ordered ZrSi0.5Ge0.5 (Pmc21, orthorhombic), 1/1 superlattice; DFT-r2SCAN; mass per unit volume: 6.459 g/cm³; mean nearest-neighbour (NN) spacing: 2.644 angstrom; length of lattice vector a: 3.847 angstrom; b-axis lattice constant: 5.362 angstrom; lattice constant c: 7.058 angstrom; average distance between Si and its 9 nearest neighbours: 2.752 angstrom
InBiTeSe (P3m1, trigonal), 3/3 superlattice; DFT-r2SCAN; mass per unit volume: 7.080 g/cm³; mean nearest-neighbour (NN) spacing: 3.091 angstrom; length of lattice vector a: 4.418 angstrom; lattice constant c: 22.08 angstrom; average distance between Te and its 6 nearest neighbours: 3.220 angstrom; average distance between Se and its 6 nearest neighbours: 3.076 angstrom
YLuBiO2 (Cmme, orthorhombic), 2/2 superlattice; DFT-r2SCAN; mass per unit volume: 8.540 g/cm³; mean nearest-neighbour (NN) spacing: 2.440 angstrom; length of lattice vector a: 5.417 angstrom; b-axis lattice constant: 13.36 angstrom; lattice constant c: 10.86 angstrom; average distance between Y and its 4 nearest neighbours: 2.227 angstrom
Si4N4SO (Cm, monoclinic); DFT-HSE06; mass per unit volume: 2.887 g/cm³; mean nearest-neighbour (NN) spacing: 1.733 angstrom; length of lattice vector a: 5.459 angstrom; b-axis lattice constant: 9.444 angstrom; lattice constant c: 4.829 angstrom; lattice parameter β (conventional cell): 90.71 degrees
ordered YSi0.5Ge0.5 (C2/m, monoclinic), 4/4 superlattice; DFT-r2SCAN; mass per unit volume: 5.208 g/cm³; mean nearest-neighbour (NN) spacing: 2.755 angstrom; length of lattice vector a: 10.65 angstrom; b-axis lattice constant: 4.282 angstrom; lattice constant c: 15.58 angstrom; lattice parameter β (conventional cell): 90.04 degrees
Ni8N (Fm-3m); DFT-PBEsol; mass per unit volume: 8.912 g/cm³; mean nearest-neighbour (NN) spacing: 1.982 angstrom; length of lattice vector a: 7.117 angstrom; avg. NN distance (Ni): 2.001 angstrom [expt.: Ni8N (Fm-3m): a = 7.25 Å (film, electron diffraction)]
MnCu (Pmma, orthorhombic), 2/2 superlattice; DFT-PBEsol; mass per unit volume: 8.923 g/cm³; mean nearest-neighbour (NN) spacing: 2.288 angstrom; length of lattice vector a: 6.745 angstrom; b-axis lattice constant: 2.425 angstrom; lattice constant c: 8.090 angstrom; average distance between Mn and its 11 nearest neighbours: 2.469 angstrom
Eu2Zn2SiGe (P-6m2), 1 + 1 superlattice; DFT-PBEsol; mass per unit volume: 7.040 g/cm³; mean nearest-neighbour (NN) spacing: 2.685 angstrom; length of lattice vector a: 4.231 angstrom; lattice constant c: 8.147 angstrom; average distance between Si and its 3 nearest neighbours: 2.443 angstrom; average distance between Ge and its 3 nearest neighbours: 2.443 angstrom
ordered Cd0.5Hg0.5S (R-3m, rhombohedral); DFT-r2SCAN; mass per unit volume: 7.557 g/cm³; mean nearest-neighbour (NN) spacing: 2.737 angstrom; length of lattice vector a: 3.885 angstrom; lattice constant c: 19.02 angstrom; average distance between S and its 6 nearest neighbours: 2.747 angstrom
YGaSiGe (P4/mmm, tetragonal), 2/2 superlattice; DFT-r2SCAN; mass per unit volume: 5.660 g/cm³; mean nearest-neighbour (NN) spacing: 2.921 angstrom; length of lattice vector a: 4.251 angstrom; lattice constant c: 16.84 angstrom; average distance between Ge and its 12 nearest neighbours: 3.042 angstrom; average distance between Si and its 12 nearest neighbours: 2.953 angstrom
Hf3Zr3GeBi2 (P3, trigonal), 2/2 superlattice; DFT-r2SCAN; mass per unit volume: 10.71 g/cm³; mean nearest-neighbour (NN) spacing: 2.834 angstrom; length of lattice vector a: 7.724 angstrom; lattice constant c: 7.804 angstrom; average distance between Zr and its 8 nearest neighbours: 3.073 angstrom; average distance between Hf and its 8 nearest neighbours: 3.051 angstrom
LiPdCu6 (P4/mmm, tetragonal), 1/1 superlattice; DFT-r2SCAN; mass per unit volume: 8.581 g/cm³; mean nearest-neighbour (NN) spacing: 2.539 angstrom; length of lattice vector a: 3.653 angstrom; lattice constant c: 7.173 angstrom; average distance between Pd and its 12 nearest neighbours: 2.591 angstrom; average distance between Li and its 12 nearest neighbours: 2.544 angstrom
Ca2Co3Pb (R-3m, rhombohedral); DFT-PBEsol; mass per unit volume: 7.278 g/cm³; mean nearest-neighbour (NN) spacing: 2.774 angstrom; length of lattice vector a: 5.237 angstrom; lattice constant c: 13.37 angstrom; average distance between Co and its 6 nearest neighbours: 2.644 angstrom
Ir4In3Pb3 (P2/c, monoclinic), 2/2 superlattice; DFT-r2SCAN; mass per unit volume: 13.88 g/cm³; mean nearest-neighbour (NN) spacing: 2.760 angstrom; length of lattice vector a: 5.578 angstrom; b-axis lattice constant: 9.266 angstrom; lattice constant c: 8.029 angstrom; lattice parameter β (conventional cell): 90.25 degrees
Ti4CdAu (P4/mmm, tetragonal), 1/1 superlattice; DFT-r2SCAN; mass per unit volume: 7.868 g/cm³; mean nearest-neighbour (NN) spacing: 2.840 angstrom; length of lattice vector a: 2.903 angstrom; lattice constant c: 12.54 angstrom; average distance between Au and its 12 nearest neighbours: 2.879 angstrom; average distance between Cd and its 12 nearest neighbours: 3.043 angstrom
Co8NiPd (Pmmn, orthorhombic), 2/2 superlattice; DFT-PBEsol; mass per unit volume: 9.714 g/cm³; mean nearest-neighbour (NN) spacing: 2.417 angstrom; length of lattice vector a: 2.502 angstrom; b-axis lattice constant: 3.465 angstrom; lattice constant c: 25.11 angstrom; average distance between Ni and its 12 nearest neighbours: 2.470 angstrom
BaSrS6 (C2), 1 + 1 superlattice; DFT-HSE06; mass per unit volume: 3.184 g/cm³; mean nearest-neighbour (NN) spacing: 2.312 angstrom; length of lattice vector a: 8.202 angstrom; b-axis lattice constant: 7.495 angstrom; lattice constant c: 7.080 angstrom; lattice parameter β (conventional cell): 90.53 degrees
ordered Sn0.5Ge0.5O2 (P-421m, tetragonal), 2/2 superlattice; DFT-HSE06; mass per unit volume: 6.655 g/cm³; mean nearest-neighbour (NN) spacing: 1.916 angstrom; length of lattice vector a: 4.582 angstrom; lattice constant c: 6.070 angstrom; average distance between Sn and its 6 nearest neighbours: 2.042 angstrom; average distance between Ge and its 6 nearest neighbours: 1.909 angstrom
CuBS2 (I-42d); DFT-HSE06; mass per unit volume: 4.070 g/cm³; mean nearest-neighbour (NN) spacing: 2.025 angstrom; length of lattice vector a: 5.026 angstrom; lattice constant c: 8.948 angstrom; average distance between S and its 2 nearest neighbours: 1.938 angstrom [expt.: a = 5.044, c = 8.947 Å (powder X-ray diffraction)]
BiInO3 (P63/mmc); DFT-r2SCAN; mass per unit volume: 8.080 g/cm³; mean nearest-neighbour (NN) spacing: 2.178 angstrom; length of lattice vector a: 3.714 angstrom; lattice constant c: 12.79 angstrom; average distance between Bi and its 6 nearest neighbours: 2.403 angstrom
Nb4FeCu (P4/mbm, tetragonal), 2/2 superlattice; DFT-r2SCAN; mass per unit volume: 8.634 g/cm³; mean nearest-neighbour (NN) spacing: 2.577 angstrom; length of lattice vector a: 6.141 angstrom; lattice constant c: 10.02 angstrom; average distance between Fe and its 10 nearest neighbours: 2.597 angstrom; average distance between Cu and its 10 nearest neighbours: 2.614 angstrom
GeIBr (P3m1, trigonal), 3/3 superlattice; r²SCAN+rVV10; mass per unit volume: 4.790 g/cm³; mean nearest-neighbour (NN) spacing: 2.900 angstrom; length of lattice vector a: 4.121 angstrom; lattice constant c: 19.76 angstrom; average distance between I and its 3 nearest neighbours: 2.982 angstrom; average distance between Br and its 3 nearest neighbours: 2.836 angstrom
NbSeSH (P3m1, trigonal), 3/3 superlattice; r²SCAN+D3(BJ); mass per unit volume: 5.369 g/cm³; mean nearest-neighbour (NN) spacing: 2.258 angstrom; length of lattice vector a: 3.370 angstrom; lattice constant c: 19.33 angstrom; average distance between S and its 6 nearest neighbours: 2.534 angstrom; average distance between Se and its 6 nearest neighbours: 2.623 angstrom
CdSnSe (Cmme, orthorhombic); DFT-r2SCAN; mass per unit volume: 6.534 g/cm³; mean nearest-neighbour (NN) spacing: 2.867 angstrom; length of lattice vector a: 5.917 angstrom; b-axis lattice constant: 6.022 angstrom; lattice constant c: 8.847 angstrom; average distance between Cd and its 8 nearest neighbours: 3.176 angstrom
Sr2Ag2Pd2ZnGe3 (P2, monoclinic), 2/2 superlattice; DFT-r2SCAN; mass per unit volume: 7.130 g/cm³; mean nearest-neighbour (NN) spacing: 2.695 angstrom; length of lattice vector a: 6.269 angstrom; b-axis lattice constant: 6.317 angstrom; lattice constant c: 10.43 angstrom; lattice parameter β (conventional cell): 90.09 degrees
YRhIn2 (Cmcm, orthorhombic); DFT-r2SCAN; mass per unit volume: 8.066 g/cm³; mean nearest-neighbour (NN) spacing: 2.781 angstrom; length of lattice vector a: 4.382 angstrom; b-axis lattice constant: 10.18 angstrom; lattice constant c: 7.780 angstrom; avg. NN distance (Y): 2.879 angstrom
Pd4AgAuSn2 (P4/nmm, tetragonal), 2/2 superlattice; DFT-r2SCAN; mass per unit volume: 11.94 g/cm³; mean nearest-neighbour (NN) spacing: 2.796 angstrom; length of lattice vector a: 4.519 angstrom; lattice constant c: 13.19 angstrom; average distance between Au and its 8 nearest neighbours: 2.800 angstrom; average distance between Ag and its 8 nearest neighbours: 2.794 angstrom
ordered BaGa3Si0.5Ge0.5 (Amm2, orthorhombic), 1/1 superlattice; DFT-r2SCAN; mass per unit volume: 5.919 g/cm³; mean nearest-neighbour (NN) spacing: 2.763 angstrom; length of lattice vector a: 6.601 angstrom; b-axis lattice constant: 6.613 angstrom; lattice constant c: 10.20 angstrom; average distance between Si and its 5 nearest neighbours: 2.611 angstrom
MnFe2Si (P4/mmm); DFT-PBEsol; mass per unit volume: 7.391 g/cm³; mean nearest-neighbour (NN) spacing: 2.491 angstrom; length of lattice vector a: 3.524 angstrom; lattice constant c: 3.523 angstrom; average distance between Si and its 12 nearest neighbours: 2.491 angstrom
Cd2MgSe2Te (Imm2, orthorhombic); DFT-HSE06; mass per unit volume: 4.887 g/cm³; mean nearest-neighbour (NN) spacing: 2.665 angstrom; length of lattice vector a: 4.419 angstrom; b-axis lattice constant: 4.421 angstrom; lattice constant c: 18.60 angstrom; average distance between Mg and its 4 nearest neighbours: 2.687 angstrom
ZrSnSe2S2 (P-4, tetragonal), 2/2 superlattice; DFT-PBEsol; mass per unit volume: 4.091 g/cm³; mean nearest-neighbour (NN) spacing: 2.466 angstrom; length of lattice vector a: 5.733 angstrom; lattice constant c: 10.67 angstrom; average distance between Se and its 2 nearest neighbours: 2.545 angstrom; average distance between S and its 2 nearest neighbours: 2.411 angstrom
ordered HgSe0.5S0.5 (P-4m2, tetragonal), 2/2 superlattice; DFT-PBEsol; mass per unit volume: 7.809 g/cm³; mean nearest-neighbour (NN) spacing: 2.595 angstrom; length of lattice vector a: 4.256 angstrom; lattice constant c: 12.02 angstrom; average distance between Se and its 4 nearest neighbours: 2.651 angstrom; average distance between S and its 4 nearest neighbours: 2.561 angstrom